First-principles data

formula  space group  case  experimental value  theory  cell volume per atom [Å3/atom]
Y4RuTe  Pnma  -  -  r²SCAN  27
CaNiC  P2_1/m  no spin  -  r²SCAN  15
OsNbO4  Pca2_1  -  -  r²SCAN  11
TiSi2  I41/amd  no spin  TiSi2 (Fddd): volume = 14.14 Å³/atom (diffraction)  r²SCAN  14
Li5Hg4PbSb3  P-43m  -  -  r2SCAN+rVV10  24
W3O8  C2/m  -  -  r2SCAN+U  16
Ca7B2  P31m  -  -  r²SCAN  35
Fe4VSe5  P21/m  -  -  r2SCAN+rVV10  20
La3Rh2Pt  P2_1/m  -  -  r²SCAN  25
ScCr2Nb3N6  P6_3/mcm  -  -  r²SCAN  10
Mn2CrSbS6  C2/c  -  -  r2SCAN+rVV10  20
CoGaSe3  C2/c  -  -  r2SCAN+rVV10  26